Simulation summary

Compound; Space group; Theory; Volume [Å^3/atom]; measured
NaPdAlF6; P-31c; r²SCAN; 12.6; -
ZnGa4Al; C2/c; r²SCAN; 17.5; -
Na(NO3)2(O2); P-1; r²SCAN+rVV10; 12.3; -
KBaInAs2; C2/m; r²SCAN+rVV10; 33.5; -
CuPtWO6; Pc; r²SCAN; 10.9; -
LaFeAs2; Pmma; r²SCAN; 21.1; -
C8H8N4O2S; Cc; r²SCAN+rVV10; 10.0; volume = 11.03 Å³/atom (293 K, diffraction)
CaCuScS3; Pnma; r²SCAN; 19.2; -
Ca3As2F; C2/c; r²SCAN; 23.7; -
Zr6AlO; R-3; r²SCAN; 19.8; -
FrUSbO6; Imma; r²SCAN; 17.4; -
HfZnGa; P-6m2; r²SCAN; 16.6; -
C16H12N2O5Pb; C2/c; r²SCAN+rVV10; 10.5; -
Zr4NiSi; I422; r²SCAN; 18.9; -
Ca3Mg7Zn4; C2/m; r²SCAN; 23.3; -
Nb2SeS3; P3m1; r²SCAN+rVV10; 20.2; -
Ca5MgAu6; Immm; r²SCAN; 22.5; -
VPt5; Cmmm; r²SCAN; 14.9; -
GdZrSb; I4/mmm; r²SCAN+rVV10; 25.6; -
La2Pt4Ga3P; P-4m2; r²SCAN; 19.1; -
MnV2O6; P-31m; r²SCAN+U; 10.2; MnV2O6 (C2/m): volume = 11.39 Å³/atom (diffraction)
YAgAl; P-62m; r²SCAN; 21.3; -
Ni14GaP; P4/mmm; r²SCAN; 10.6; -
RaCaFe4O8; P-31m; r²SCAN+U; 14.2; -
Sn2GeBr6; P-3m1; r²SCAN+rVV10; 32.2; -
Sr4AuGa3; Pmm2; r²SCAN; 30.8; -
C6H3N3O2S; P21/c; r²SCAN+rVV10; 10.8; volume = 11.31 Å³/atom (150 K, diffraction)
MnIrPtAl; I-4m2; r²SCAN; 14.1; -
CaYPd2P2; P-3m1; r²SCAN; 19.3; -
Cs2CoP4O12; P21/c; r²SCAN+U; 16.4; -
V3AuN; Imma; r²SCAN; 12.6; -
CsAcVS4; P21/m; r²SCAN+rVV10; 29.8; -